Computed values

With PET-OMAD-S (machine-learned potential), we obtain for alpha-molybdenum disilicide (space group #139) (at 12 GPa) a cell volume per atom of 13 Å³/atom. In the lab, MoSi2 (I4/mmm) at ambient pressure shows a volume of 13.42 Å³/atom (diffraction).

With MACE-MPA-0 (machine-learned potential), we obtain for LaPdInO4 (space group #107) a cell volume per atom of 14 Å³/atom.

With GGA-PBE, we obtain for GaAlSe3 (space group C2/m) a cell volume per atom of 23 Å³/atom.

Calculations on tin disulfide (space group #227) with LDA yield a cell volume per atom of 22 Å³/atom.

With GGA-PBEsol, we obtain for CaSnTi2O6 (space group #25) a cell volume per atom of 13 Å³/atom.

Calculations on SiO2 (space group P6222) (+1.5% biaxial strain in the (0001) plane) with Tersoff (force field) yield a cell volume per atom of 14 Å³/atom. In experiments on unstrained SiO2 (P6222), the volume is 13.23 Å³/atom (diffraction).

With PBE+D3(BJ), we obtain for Sn3MgO4 (space group #38) (+1.6% biaxial strain in the (001) plane) a cell volume per atom of 18 Å³/atom.

Calculations on Hg2SeTe (space group P3m1) with LDA yield a cell volume per atom of 31 Å³/atom.

With GGA-PBE, we obtain for Ba2ZrNbO6 (space group P4/mmm) a cell volume per atom of 15 Å³/atom.

With PET-OMat-S (machine-learned potential), we obtain for Cu2MnGaSe4 (space group #82) (+0.8% biaxial strain in the (001) plane) a cell volume per atom of 23 Å³/atom.

With GGA-PBEsol, we obtain for GaAlAs2 (space group #156) a cell volume per atom of 23 Å³/atom.

With PBE+U, we obtain for LiCrSiO4 (space group Pnma) a cell volume per atom of 10 Å³/atom.

With MACE-MPA-0 (machine-learned potential), we obtain for strontium orthoplumbate (space group #55) a cell volume per atom of 16 Å³/atom. In experiments on Sr2PbO4 (Pbam), the volume is 15.47 Å³/atom (diffraction).

Calculations on Mg7La (space group #123) (-2% biaxial strain in the (001) plane) with SevenNet-l3i5 (machine-learned potential) yield a cell volume per atom of 25 Å³/atom.

With GGA-PBEsol, we obtain for PtPdNi2 (space group #12) a cell volume per atom of 13 Å³/atom.

Calculations on Ru3Mo5 (space group C2/m) with GGA-PBEsol yield a cell volume per atom of 15 Å³/atom.